Simulation summary

## Y2Sc3N5 (C2/m), (100) surface, 4.8 Å film
DFT-LDA results
electron work function: 3.5 eV

## PdZn (#166), C(i)[0], supercell size: 32 atoms
DFT-LDA results
DOS within ~0.4 eV of EF: 0.363 states/eV per atom

## MgZn2O3 (1 1 0) (#36), thickness t = 9.7 Å
HSE results
computed minimum vertical band gap: 3.498 eV
measured: MgZn2O3 (alloy, P63mc): band gap 3.99 eV (film, optical transmission)

## Ga5P2As3 (Imm2), (100) surface, 3.9 Å film
WC results
computed minimum vertical band gap: 1.763 eV
measured: bulk GaAs0.6P0.4 (alloy, F-43m): band gap 1.91 eV (300 K)